First-principles data

InGaAlAs₃ in P3m1, no. 156
functional: LDA
remark: doubtful: it includes the strain energy of another functional's geometry
formation enthalpy: -0.32 eV atom⁻¹

SiIn in F4̄3m, no. 216
functional: PET-MAD-S 1.6 (machine-learned potential)
formation enthalpy: 0.49 eV atom⁻¹

Ba2BiNbO6 in I4/m
functional: PBE
remark: doubtful: it includes the strain energy of another functional's geometry
formation enthalpy: -2.44 eV atom⁻¹

RhIrAl₂ in P4/mmm, no. 123
functional: r2SCAN
formation enthalpy: -1.12 eV atom⁻¹

rock-salt ScN in Fm-3m
functional: LDA
remark: doubtful: it includes the strain energy of another functional's geometry
formation enthalpy: -2.31 eV atom⁻¹
measured: formation enthalpy = -67.5 kcal/mol

BaSrTi2O6 in P4/mmm
functional: r2SCAN
formation enthalpy: -3.47 eV atom⁻¹

B2 ruthenium aluminide
functional: PBE
formation enthalpy: -0.62 eV atom⁻¹
measured: formation enthalpy = -124.1 kJ/mol (powder, direct synthesis calorimetry)

Mg₂SSe in P3m1, no. 156
functional: TPSS
remark: doubtful: it includes the strain energy of another functional's geometry
formation enthalpy: -1.41 eV atom⁻¹

BiPS₃, freestanding sheet
functional: PBEsol
formation enthalpy: -0.15 eV atom⁻¹

Ga₇As₆Sb in I4̄m2, no. 119
functional: LDA
remark: doubtful: it includes the strain energy of another functional's geometry
formation enthalpy: -0.29 eV atom⁻¹

HfMoN2 in P-6m2
functional: PBE
formation enthalpy: -0.93 eV atom⁻¹

AuBiSSe in R3m, no. 160
functional: r2SCAN
remark: doubtful: it includes the strain energy of another functional's geometry
formation enthalpy: -0.10 eV atom⁻¹

β-SnSe in Cmcm
functional: r²SCAN+rVV10
formation enthalpy: -0.46 eV atom⁻¹
measured: formation enthalpy = -94.5 kJ/mol (β, 298 K)

InAlPSb in P3m1
functional: PBE
formation enthalpy: -0.24 eV atom⁻¹

Ta₃VTe₈ in P3m1, no. 156
functional: PBE
remark: doubtful: it includes the strain energy of another functional's geometry
formation enthalpy: -0.35 eV atom⁻¹

CdSn₂GeO₄ in Cm, no. 8
functional: LDA
remark: doubtful: it includes the strain energy of another functional's geometry
formation enthalpy: -1.35 eV atom⁻¹